At the r2SCAN+rVV10 level, Pr4AgTe3 in Cmmm shows a volume of 31.9 Å³/atom.
According to r²SCAN, Tl5Pb4 in I4/mmm has a volume of 30.7 Å³/atom.
At the r2SCAN+rVV10 level, ordered In0.5Ga0.5Bi in P-4m2 shows a volume of 28.7 Å³/atom.
According to HSE, strontium zirconate in Pnma has a volume of 13.8 Å³/atom. In experiments on it, the volume is 13.79 Å³/atom (diffraction).
At the PBE0 level, CdFe2O4 spinel ferrite shows a volume of 11.8 Å³/atom.
At the r²SCAN level, Sc3AgO in I4/mcm shows a volume of 16.9 Å³/atom.
At the r2SCAN+rVV10 level, BaCuScTe3 in Cmcm shows a volume of 29.0 Å³/atom.
At the r2SCAN+rVV10 level, Ta3Te4 in P63/m shows a volume of 25.7 Å³/atom.
At the r2SCAN+rVV10 level, GdScO3 in Pnma shows a volume of 12.4 Å³/atom. Experiment gives it a volume of 12.47 Å³/atom (diffraction).
According to r²SCAN, Ti5Ge2Sb2 in Cmce has a volume of 18.0 Å³/atom.
According to r²SCAN, Li2ZnMnF6 in R-3 has a volume of 11.1 Å³/atom.
According to r2SCAN+U, iron oxybromide in Pmmn has a volume of 18.8 Å³/atom.